First-principles data

strained cells' stresses (r2SCAN+rVV10) predicts that Ga₂Te₅ (space group I4/m) (temperature: 600, bands: hse06, carriers: holes, doping: 19) has a P-wave modulus (AMSET input) of 52 GPa.
a photodiode's simulation (drift-diffusion, with HSE06's gap and carriers and r2SCAN's spectrum) gives As₂InKZn (space group Pnma) (wavelength: 850, thickness: 1500, diameter: 30, bias: 3, gap: HSE06, bands: hse06) a PD bandwidth of 23.35 GHz, a QE (λ = 850 nm) of 99 %, a bandwidth-efficiency product (BEP) of 23.22 GHz and a J_sat of 2901.2 A/cm².
r2SCAN+rVV10 predicts that Cs4Te2Se3S (space group P1) has an atomic volume of 38 Å³/atom.
r2SCAN+rVV10 gives the (210) surface of pyrite-type ZnSe2 (space group Pa-3) a surface energy σ of 0.5 J m⁻².
r2SCAN+U predicts that Cu₃O₄V (space group C2) has a calculated lowest direct bandgap of 1.40 eV. Experimentally, Cu3O4V (I-42m) has an optical gap of 1.17 eV (roughly, at an unstated temperature, by diffuse reflectance, on a powder).
DFT-r2SCAN gives NiCrO2 (space group P21/m) an elastic shear modulus of 67 GPa and a tensile modulus of 178 GPa.
Meep, on r2SCAN predicts that Al₄BaIr₃ (space group P4/mmm) (gap: HSE06) has a mask ΔBF between two pitches of 9.8 nm and a dense-line contrast of the mask of 96.6 %.
DFT-r2SCAN gives the (230) surface of Zn4Te3S (space group Pmc21) a surface energy σ of 0.3 J m⁻².